First-principles data

Calculations on gamma-Mg2SiO4 (-2.4% uniaxial deformation along [110]) with DFT-PBEsol yield a volume of 9.3 Å³ per atom. As measured, unstrained Mg2SiO4 (Fd-3m) has a volume of 9.36 Å³/atom (diffraction).

With SevenNet-l3i5 (machine-learned potential), we obtain for BiTe [Fm-3m, #225] a volume of 34.5 Å³ per atom. In the lab, it shows a volume of 33.85 Å³/atom (diffraction).

Calculations on Ge2STe [P4/mmm] with PBEsol+U yield a volume of 22.8 Å³ per atom.

Calculations on CoCuIn3 [P3m1, #156] (biaxially strained by -1% in the (11-20) plane) with MACE-MPA-0 (machine-learned potential) yield a volume of 18.4 Å³ per atom.

With DFT-PBE, we obtain for SnMgSSe [Pmm2, #25] a volume of 24.4 Å³ per atom.

With DFT-PBE, we obtain for corundum-type In2O3 [R-3c, #167] (biaxially strained by +2% in the (0001) plane) a volume of 13.5 Å³ per atom. Measurements on unstrained In2O3 (R-3c) find a volume of 12.61 Å³/atom (diffraction).

With DFT-PBEsol, we obtain for ZrW3O8 [P1, #1] a volume of 10.5 Å³ per atom.

With MACE-MPA-0+D3(BJ) (machine-learned potential), we obtain for Ba2SrTi3O9 [Pm, #6] (biaxially strained by -2.4% in the (001) plane) a volume of 12.6 Å³ per atom.